{"formula": "CsS2O6", "sg": "R-3m", "xc": "PBE", "remark": "without LO-TO splitting", "ω_max(Γ) [cm^-1]": 732}
{"formula": "antiperovskite Y₃InC", "case": "(110)-plane biaxial strain: -2.4%", "xc": "PET-OMat-S (machine-learned potential)", "softest optical mode frequency at q = 0 (negative if unstable) [cm^-1]": 93.84}
{"formula": "L10 IrV", "sg": "P4/mmm", "xc": "PW91", "volume per atom [Å^3/atom]": 13.9, "experiment": "volume 14.00 Å³/atom (diffraction)"}
{"formula": "marcasite-type osmium diphosphide", "case": "-2% strain applied along the [100] axis", "xc": "PBEsol", "remark": "doubtful", "static dielectric constant κ": 29.8}
{"formula": "nickelous oxide", "sg": "R-3m", "case": "+2% strain applied along the [11-20] axis", "xc": "PBEsol", "net spin moment [Bohr magnetons per atom]": 0.00}
{"formula": "cadmium diiodide", "case": "ultrathin sheet", "xc": "PET-OMat-S (machine-learned potential)", "remark": "without LO-TO splitting", "ω_max(Γ) [cm^-1]": 158}
{"formula": "WMo7", "sg": "P2/m", "xc": "PBEsol", "volume per atom [Å^3/atom]": 15.4}
{"formula": "titanium monosilicide", "sg": "Cmmm", "xc": "PBEsol", "a [angstrom]": 3.607, "lattice parameter b [angstrom]": 4.131, "lattice constant c [angstrom]": 3.790, "ρ [g cm⁻³]": 4.467, "mean nearest-neighbour distance [angstrom]": 2.616, "minimum first-shell distance around Si [angstrom]": 2.616, "experiment": "TiSi (orthorhombic, Pnma): density 4.34 g/cm³ (printed as specific gravity)"}
{"formula": "Ge₅Si₉", "sg": "Cm", "xc": "PET-MAD-S 1.6 (machine-learned potential)", "bulk modulus K [GPa]": 81}
{"formula": "Sn2WMoS8", "sg": "Pmm2", "xc": "rVV10", "a [angstrom]": 3.430, "lattice parameter b [angstrom]": 11.73, "lattice constant c [angstrom]": 6.469, "ρ [g cm⁻³]": 4.934, "mean nearest-neighbour distance [angstrom]": 2.476, "minimum first-shell distance around Sn [angstrom]": 2.695}
{"formula": "Si₂CGe", "sg": "P-4m2", "case": "+2% strain applied along the [110] axis", "xc": "r²SCAN", "remark": "doubtful", "DOS within ~0.2 eV of E_F [states/eV per atom]": 0.024}
{"formula": "GaAl7P8", "sg": "Pm", "xc": "GFN1-xTB (tight binding)", "modulus of rigidity (Hill average) [GPa]": 37.06, "VRH-averaged elastic modulus E [GPa]": 93.69, "ν_VRH": 0.264, "empirically estimated Vickers hardness [GPa]": 5.596, "longitudinal wave velocity of the polycrystalline aggregate [km s⁻¹]": 6.889, "isotropic aggregate V_S [km s⁻¹]": 3.900}
{"formula": "rock salt titanium(III) nitride", "sg": "Fm-3m", "xc": "PBEsol", "a [angstrom]": 4.210, "ρ [g cm⁻³]": 5.506, "mean nearest-neighbour distance [angstrom]": 2.105, "minimum first-shell distance around N [angstrom]": 2.105, "longest N bond length in the first coordination shell [angstrom]": 2.105, "experiment": "a = 4.244 Å, density 5.4 g/cm³ (cubic, 293 K)"}
{"formula": "Pb₂WMoO₈", "sg": "I-4", "case": "(100)-plane biaxial strain: +3%", "xc": "optB88-vdW", "remark": "doubtful", "hole effective mass (harmonic mean over directions) [m₀]": 1.691}
{"formula": "SnWO5", "sg": "Pm", "case": "-0.8% biaxial strain in the (001) plane", "xc": "r²SCAN", "strain-induced change in total energy [meV/atom]": 1.467, "average of the two in-plane principal stresses (tension taken as positive) [GPa]": -2.229}
{"formula": "Cs₂FI", "sg": "R-3m", "xc": "PBE0@PBE", "theoretical E_g^dir [eV]": 5.293}
{"formula": "zinc-blende AlAs", "sg": "F-43m", "case": "+1.6% biaxial strain in the (110) plane", "xc": "PBEsol", "remark": "doubtful", "effective mass of electrons [m₀]": 0.32, "experiment": "unstrained AlAs (zincblende, F-43m): electron mass 0.35 m_e (300 K)"}
{"formula": "InGaAl₂P₄", "sg": "P1", "xc": "PBEsol", "ρ [g cm⁻³]": 3.499, "mean nearest-neighbour distance [angstrom]": 2.378, "a [angstrom]": 7.547, "lattice parameter b [angstrom]": 7.548, "lattice constant c [angstrom]": 7.852}
{"formula": "CaH₂O₂", "sg": "P-3m1", "xc": "PBE+D3(BJ)", "static dielectric constant κ": 9.9}
{"formula": "Sc₂OSeTe", "sg": "P1", "xc": "PBEsol", "ρ [g cm⁻³]": 5.347, "mean nearest-neighbour distance [angstrom]": 2.421, "a [angstrom]": 6.325, "lattice parameter b [angstrom]": 6.326, "lattice constant c [angstrom]": 8.611}
{"formula": "CoCu", "sg": "Imma", "xc": "PBEsol", "formation enthalpy [eV/atom]": 0.16}
{"formula": "BaSrHf₂O₆", "sg": "Fm-3m", "xc": "PBE", "volume per atom [Å^3/atom]": 14.5}
{"formula": "TbMo₂Fe₁₀", "sg": "Immm", "xc": "PBE", "a [angstrom]": 4.717, "lattice parameter b [angstrom]": 8.520, "lattice constant c [angstrom]": 8.582}
{"formula": "Pb₃SSeTe", "sg": "P3m1", "xc": "LDA", "formation enthalpy [eV/atom]": -0.57}
{"formula": "WC-type molybdenum monophosphide", "case": "+0.8% strain applied along the [11-20] axis", "xc": "PBE", "lattice constant c [angstrom]": 3.189, "ρ [g cm⁻³]": 7.221, "mean nearest-neighbour distance [angstrom]": 2.460, "minimum first-shell distance around P [angstrom]": 2.460, "longest P bond length in the first coordination shell [angstrom]": 2.464, "⟨ε_⊥⟩ [%]": -0.194, "experiment": "unstrained MoP (P-6m2): density 7.271 g/cm³ (X-ray); unstrained MoP (WC type, hexagonal, P-6m2): a = 3.23, c = 3.207 Å"}
{"formula": "MoNi", "sg": "P4/mmm", "case": "+1.6% biaxial strain in the (001) plane", "xc": "PBEsol", "softest optical mode frequency at q = 0 (negative if unstable) [cm^-1]": 181.6}
{"formula": "TiTa₈AlC₆", "sg": "P-6m2", "case": "-3% strain applied along the [11-20] axis", "xc": "PBE", "remark": "doubtful: the cells may differ in a second way, such as a distortion that only some of them made, so their differences needn't come from the stated change", "net spin moment [Bohr magnetons per atom]": 0.04}
{"formula": "Ga₃AgSn", "sg": "R3m", "xc": "SCAN", "theoretical band-gap energy [eV]": 0.00}
{"formula": "W₃Ti₄MoSi₈", "sg": "Pm", "case": "(010)-plane biaxial strain: -0.8%", "xc": "SevenNet-l3i5 (machine-learned potential)", "volume per atom [Å^3/atom]": 14.4}
{"formula": "K3InCl6", "sg": "Fm-3m", "case": "at 1.5 GPa", "xc": "LAK", "theoretical E_g^dir [eV]": 4.933}
{"formula": "TiTaRu₂", "sg": "P4/mmm", "xc": "PBEsol", "a [angstrom]": 3.064, "lattice constant c [angstrom]": 6.300, "ρ [g cm⁻³]": 12.10, "mean nearest-neighbour distance [angstrom]": 2.660}
{"formula": "Li4AuCuSb2", "sg": "R3m", "xc": "PBEsol", "remark": "without LO-TO splitting", "ω_max(Γ) [cm^-1]": 382}